DFT results

* monoclinic ordered Sb2S1.5Te1.5 (space group C2/m): PET-MAD-S 1.6+D3(BJ) (machine-learned potential) mean atomic volume 28.7 Å³/atom
* alpha-ZrSi: SevenNet-0 (machine-learned potential) mean atomic volume 17.8 Å³/atom [lab value: volume = 17.41 Å³/atom (diffraction)]
* trigonal In2GaAl3N6 (space group P31m): MACE-MPA-0+D3(BJ) (machine-learned potential) mean atomic volume 12.2 Å³/atom
* L12 MgAg3 (space group Pm-3m): EAM (force field) mean atomic volume 18.2 Å³/atom [lab value: volume = 17.34 Å³/atom (diffraction)]
* Nb3TiO8 (space group Cmmm): MACE-MPA-0 (machine-learned potential) mean atomic volume 11.9 Å³/atom
* NaAgLi2H8N4 (space group C2): PET-MAD-S 1.6 (machine-learned potential) mean atomic volume 9.8 Å³/atom
* rhombohedral ZnSiN2 (space group R-3m): DFT-PBEsol mean atomic volume 8.6 Å³/atom
* CaC2-type BaO2: DFT-PBEsol mean atomic volume 16.5 Å³/atom [lab value: volume = 16.33 Å³/atom (diffraction)]
* trigonal PbSbAsO6 (space group P-31c): SevenNet-l3i5 (machine-learned potential) mean atomic volume 14.3 Å³/atom
* monoclinic InTe (space group C2/m): PET-OMAD-S (machine-learned potential) mean atomic volume 29.9 Å³/atom [lab value: InTe (Fm-3m): volume = 29.22 Å³/atom (diffraction)]
* orthorhombic Ba2CaHf2ZrO9 (space group Amm2): SevenNet-l3i5 (machine-learned potential) mean atomic volume 14.7 Å³/atom
* orthorhombic Ba2InBi (space group Amm2): PET-OMAD-S (machine-learned potential) mean atomic volume 39.6 Å³/atom
* orthorhombic TaNb2C3 (space group Immm): PET-OMAD-S (machine-learned potential) mean atomic volume 11.0 Å³/atom
* Mg2CaCl6 (space group C2/m): PET-OMat-S+D3(BJ) (machine-learned potential) mean atomic volume 23.9 Å³/atom
* In4GaSb3As2 (space group Cm): DFT (LDA) mean atomic volume 30.0 Å³/atom
* monoclinic ordered Sn0.5Ge0.5Bi2Te4 (space group C2/m): rev-vdW-DF2 mean atomic volume 33.3 Å³/atom